Calculated properties

| compound | symmetry | system | expt. | theory | remark | result |
|---|---|---|---|---|---|---|
| Al3Nb2Ni | P63/mmc | -1.2% biaxial strain in the (10-10) plane | - | PBEsol | - | density of states within about 0.4 eV of the Fermi level 0.460 states/eV per atom; energy relative to the unstrained cell 5.276 meV/atom; mean in-plane stress, positive in tension -4.722 GPa |
| CoNiP2Sr | F222 | I-4m2 order | - | PBEsol | - | net magnetic moment 0.00 μB/atom |
| La6AgAuO12 | C2/m | -1.5% biaxial strain in the (001) plane | - | HSE06 | - | theoretical smallest direct gap 2.694 eV; energy relative to the unstrained cell 6.147 meV/atom; mean in-plane stress, positive in tension -4.007 GPa |
| Al5GaInP7 | R3m | +2% biaxial strain in the (0001) plane, other dimensions held | - | r2SCAN | - | mean electron effective mass 0.35 m_e |
| Cd2Pb4Se5Te | P-3m1 | - | - | PBEsol | - | elastic constant C33 81.88 GPa; elastic constant C44 35.43 GPa; Poisson's ratio (Hill average) 0.299; longitudinal speed of sound in a polycrystal 3.380 km/s; transverse speed of sound in a polycrystal 1.810 km/s; elastic Debye temperature 200.6 K |
| AuCuIn2O2Se2 | P-4m2 | - | - | HSE06 | - | density of states within about 0.2 eV of the Fermi level 0.104 states/eV per atom |
| GaAlSe2 | I4/mcm | +1.5% biaxial strain in the (001) plane, other dimensions held | - | HSE06 | - | theoretical band gap 0.66 eV |
| NPbScTi | P-3m1 | on the lattice of ScTiSnN | - | HSE06 | - | density of states within about 0.2 eV of the Fermi level 0.348 states/eV per atom |
| GdCdAsO | P4/nmm | on the lattice of GdZnAsO | - | HSE06 | - | net magnetic moment 1.75 μB/atom |
| CMoSiTi | R3m | at 3 GPa | - | PBEsol | - | density of states within about 0.2 eV of the Fermi level 0.789 states/eV per atom; mean Fermi velocity 3.534 10⁵ m/s |
| NaO2Y | P63/mmc | - | NaO2Y (C2/c): volume 13.62 Å³/atom (diffraction) | MACE-MPA-0 (machine-learned potential) | - | volume 17.4 Å³/atom |
| GaAlBSb3 | Cm | - | - | r2SCAN | - | transverse speed of sound in a polycrystal 2.892 km/s; elastic Debye temperature 325.2 K |
| K2NiF4-type Ba2O4Zr | - | +1.5% shear strain between [001] and [100] | - | DD-RSH-CAM | - | theoretical smallest direct gap 6.074 eV |
| K2PbTa2O7 | I4/mmm | - | - | SevenNet-0 (machine-learned potential) | - | elastic constant C44 30.63 GPa; Poisson's ratio (Hill average) 0.278; longitudinal speed of sound in a polycrystal 4.863 km/s; transverse speed of sound in a polycrystal 2.698 km/s; elastic Debye temperature 363.3 K |
| Cu2SbSn | P-6m2 | - | - | TPSS | - | density of states within about 0.2 eV of the Fermi level 0.387 states/eV per atom |
| BiO6PPb | P312 | on the lattice of BaBiPO6 | - | r2SCAN | - | mean distance to the nearest neighbour 1.887 Å; mean distance from the Pb site to its 6 nearest neighbours 2.675 Å |
| CHfMgNb | P2/m | - | - | OFR2 | - | formation energy -0.45 eV/atom |
| Cs2K4I5Br | Amm2 | - | - | PBEsol+D3(BJ) | - | mean electron effective mass 0.36 m_e |
| Al2CuPSe2 | I-4m2 | - | - | PBEsol | - | theoretical band gap 0.92 eV |
| Hf3O8Sn | P-4m2 | - | - | SevenNet-l3i5 (machine-learned potential) | - | volume 11.5 Å³/atom |
| Co2FeMn3 | P4/mmm | - | - | PBEsol | - | formation energy 0.04 eV/atom |
| Ag2Te3Ti | Cmc21 | - | - | SevenNet-0 (machine-learned potential) | - | volume 32.6 Å³/atom |
| Al2InN7Sc4 | R-3m | at 3 GPa | - | r2SCAN | - | lattice constant a 3.110 Å; lattice constant c 53.11 Å; density 5.001 g/cm³; mean distance to the nearest neighbour 2.181 Å; shortest distance from Al to its first shell of neighbours 2.111 Å; longest distance from Al to its first shell of neighbours 2.131 Å |
| AlCo2Cu | P4mm | - | - | PET-OMat-S (machine-learned potential) | - | bulk modulus 156 GPa |
| GaMo4Se4Te4 | F-43m | -1.5% biaxial strain in the (001) plane | - | TM | doubtful: the smearing may have much effect on the result | spin polarisation near the Fermi level -11.87 %; largest spin moment on one atom 0.188 μB |
| AlAs3Ga2 | Cmc21 | Cmc21 order with 44% unlike pairs | - | HSE06 | - | volume 22.9 Å³/atom |
| Sr2SeI2 | R-3m | - | - | DD-RSH-CAM | - | theoretical smallest direct gap 5.402 eV |
| Ni3Fe | P63/mmc | - | - | PBEsol | - | bulk modulus 226 GPa |
| RuSn2 | Fm-3m | - | RuSn2 (I4/mcm): volume 19.37 Å³/atom (diffraction) | HSE12s | - | volume 20.7 Å³/atom |
| O2S2Sb4SeTe | P-1 | P-1 order with 67% unlike pairs | - | r²SCAN-L | - | theoretical band gap 0.85 eV |
| Ag2Cd3Zn | Cmmm | - | - | MACE-MPA-0 (machine-learned potential) | without LO-TO splitting | highest zone-center phonon frequency 127 cm-1 |
| BaBiSe2F | P4/nmm | - | - | GLLB-SC | - | hole mass (harmonic mean over directions) 0.305 m_e |